Calculated properties

| compound | space group | case | measured | theory | remark | result |
|---|---|---|---|---|---|---|
| Br2Cr2IP | Pmm2, No. 25 | sheared by +4.5% between the [100] and [001] axes | - | rev-vdW-DF2 | - | electronic density of states near the Fermi level (within about 0.2 eV) 0.318 states/eV per atom; spin polarisation near the Fermi level 99.92 %; maximum atom-resolved spin moment 3.212 μB; strain energy 1.324 meV atom⁻¹; shear stress component 0.379 GPa |
| ordered Sn0.25Ge0.625Si0.125 | I-42m, No. 121 | (001) in-plane biaxial strain of +2% | - | DFT (LDA) | - | strain energy 6.923 meV atom⁻¹; mean biaxial stress (tension positive) 2.223 GPa |
| ordered HgSe0.8Te0.2 | I-4m2, No. 119 | - | - | PET-OMat-S+D3(BJ) (machine-learned potential) | - | Voigt–Reuss–Hill shear modulus 13.32 GPa; modulus of elasticity (Hill average) 36.44 GPa; elastic stiffness c11 69.54 GPa; elastic stiffness c12 27.17 GPa; elastic stiffness c13 41.17 GPa; elastic stiffness c33 54.62 GPa |
| MnFe7 | Cmmm | +0.5% biaxial strain in the (010) plane | - | DFT (PBEsol) | - | maximum first-shell bond length around manganese 2.418 Å; lattice strain perpendicular to the (010) planes -0.405 % |
| NbSSe | - | two-dimensional (2D) nanosheet | - | DFT (PBE) | - | electronic density of states near the Fermi level (within about 0.2 eV) 0.939 states/eV per atom |
| CHfNZr | Cm, No. 8 | (010) in-plane biaxial strain of +3% | - | LAK | - | electronic density of states near the Fermi level (within about 0.2 eV) 0.243 states/eV per atom |
| ordered Ge0.75Sn0.25 | P-3m1, No. 164 | (0001) in-plane biaxial strain of +1.6% | - | SevenNet-l3i5 (machine-learned potential) | without LO-TO splitting | ω_max(Γ) 217 cm-1 |
| CoFeMn2 | Pmmm, No. 47 | +1.5% (001) biaxial strain, out-of-plane dimension fixed | - | MEAM (force field) | doubtful: it relaxed to a cell whose proportions differ from the given one's by over 8% | strain energy 6.465 meV atom⁻¹; mean biaxial stress (tension positive) 5.628 GPa |
| S2Zr | - | two-dimensional (2D) nanosheet | - | HSEsol | - | calculated smallest valence-to-conduction band gap at the same k-point 2.557 eV |
| GeSSe | P3m1, No. 156 | - | - | PBE+D3(BJ) | - | incompressibility 39 GPa |
| BaN2 | I4/mmm | - | - | DFT (r2SCAN) | - | calculated energy gap 0.00 eV |
| HfO6Pb2Ti | Amm2, No. 38 | - | - | PBEsol+U | - | calculated smallest valence-to-conduction band gap at the same k-point 2.740 eV |
| BaO9Sn3Sr2 | P4/mmm, No. 123 | - | - | HSE06@PBE | - | calculated energy gap 2.87 eV |
| HfNi2Si4Ti | Pm, No. 6 | under uniaxial strain of -1% in the [100] direction | - | DFT (PBE) | - | strain energy 0.958 meV atom⁻¹; σ (uniaxial, tension positive) -1.759 GPa |
| ordered Ga0.5Al0.5N | R3m, No. 160 | (0001) in-plane biaxial strain of +3% | - | GW (G₀W₀@PBE) | - | calculated smallest valence-to-conduction band gap at the same k-point 3.364 eV |
| MgO3Zn2 | P3m1, No. 156 | - | - | CHGNet 0.3.0 (machine-learned potential) | - | Voigt–Reuss–Hill shear modulus 30.41 GPa; modulus of elasticity (Hill average) 83.72 GPa; elastic stiffness c11 172.6 GPa; elastic stiffness c12 88.10 GPa; elastic stiffness c13 77.10 GPa; elastic stiffness c33 186.7 GPa |
| GePb2Pd3 | R-3m, No. 166 | - | - | AM05 | - | electronic density of states near the Fermi level (within about 0.2 eV) 0.505 states/eV per atom |
| BN | P-6m2 | -1.5% biaxial strain in the (0001) plane | BN (hexagonal (h-BN), P63/mmc): smallest direct gap = 6.45 eV (film, doped, 300 K, photocurrent excitation spectroscopy) | DFT (LDA) | - | calculated smallest valence-to-conduction band gap at the same k-point 4.445 eV |
| monoclinic MoO4Rb2 | - | under uniaxial strain of +1.5% in the [100] direction | - | DFT (PBEsol) | - | calculated energy gap 4.41 eV |
| NbSi2Ti | Cmmm, No. 65 | - | - | vdW-DF-cx | - | volume 15.2 A^3/atom |
| Ga3Zr | Pm-3m, No. 221 | - | - | DFT (PBEsol) | doubtful | electronic density of states near the Fermi level (within about 0.2 eV) 0.479 states/eV per atom; mean carrier speed at the Fermi energy 7.052 10⁵ m/s |
| ordered Ge1.5Si1.5N4 | Pm, No. 6 | +1.6% (010) biaxial strain, out-of-plane dimension fixed | - | DFT (LDA) | - | average electron effective mass 0.41 mₑ |
| gamma-CuI | F-43m | - | electronic permittivity = 5.5 (optical dielectric constant), refractive index = 2.346 (at 589.3 nm) | DFT (PBEsol) | doubtful | ε∞ (isotropic average) 6.659; polarization-averaged long-wavelength refractive index 2.580 |
| FeNi4Pd2Pt | Pmm2, No. 25 | +1% (010) biaxial strain, out-of-plane dimension fixed | - | DFT (PBEsol) | - | net spin moment 0.80 μB per atom |